formula, space group, case, functional, remark, result, experimental value
delafossite InAgO2, -, (0001) in-plane biaxial strain of +3.6%, HSE06@PBE, -, theoretical bandgap 1.44 eV, unstrained InAgO2 (R-3m): band gap 2.0 eV
aluminum arsenide AlAs, -, -0.8% strain applied along the [001] axis, GGA-PBEsol, without LO-TO splitting, highest optical phonon frequency at Γ 355 cm⁻¹, "unstrained AlAs (zinc blende, F-43m): highest zone-centre phonon 363 cm⁻¹ (Raman)"
C54 TiSi2, Fddd, -, GGA-PBEsol, -, maximum first-shell Si–neighbour separation r_max 2.768 Å, -
tungsten nitride W2N, I41/amd, -, WC, -, N(E) within ~0.2 eV of EF 0.572 states/eV per atom, -
mercury telluride HgTe, F-43m, at 8 GPa, GGA-PBEsol, -, theoretical bandgap 0.00 eV, "HgTe (F-43m) at ambient pressure: band gap 0 eV (a semimetal, at an unstated temperature)"
face-centered cubic La, -, (001) in-plane biaxial strain of +1%, GGA-PBE, -, ρλ perpendicular to the c-axis 8.064 10⁻¹⁶ Ω m²; c-axis resistivity scaling figure of merit (ρ0λ) 8.010 10⁻¹⁶ Ω m²; avg. in-plane stress (+ = tension) 0.362 GPa, -
intermetallic TiW3, Cmmm, -, EAM (force field), -, average volume per atom 16.3 Å³ per atom, -
Be, P63/mmc, at 1.5 GPa, GGA-PBEsol, -, c33 391.8 GPa; c44 168.6 GPa; VRH Poisson's ratio 0.058; longitudinal sound velocity vl (polycrystalline) 13.38 km s⁻¹; aggregate shear-wave velocity VS 9.162 km s⁻¹; ΘD (elastic) 1501 K, "Be (P63/mmc) at ambient pressure: C33 356.7 GPa (single crystal, 300 K), C44 162.5 GPa (single crystal, 298 K, adiabatic), Poisson's ratio 0.05 (isotropic), longitudinal speed of sound 12.89 km/s (isotropic), transverse speed of sound 8.9 km/s, Debye temperature 1481 K (calorimetric)"
HfSiSe4, I41/amd, -, BLYP, -, theoretical Eg (direct) 0.974 eV, -
layered perovskite TiSr2O4, -, (001) in-plane biaxial strain of -2%, GGA-PBEsol, -, ε⊥ (normal to the (001) plane) 1.377 %, -
zircon-type CrCaO4, -, -, RPBE, -, theoretical Eg (direct) 2.319 eV, -
Al2In2P3As, P3m1, -, LDA, -, theoretical Eg (direct) 1.292 eV, -
cubic BN, -, -1.2% strain applied along the [110] axis, LDA, -, effective mass of electrons 0.39 m_0, -
cesium lead chloride Cs2PbCl6, Fm-3m, (001) in-plane biaxial strain of +1.2%, WC, -, theoretical Eg (direct) 1.378 eV, -
rocksalt NbC, Fm-3m, +1.5% strain applied along the [001] axis, PW91, -, theoretical bandgap 0.00 eV, "unstrained NbC (Fm-3m): band gap 0 eV (a metal, no gap)"
AlB2-type HfB2, -, at 5 GPa, AM05, -, N(E) within ~0.2 eV of EF 0.099 states/eV per atom, -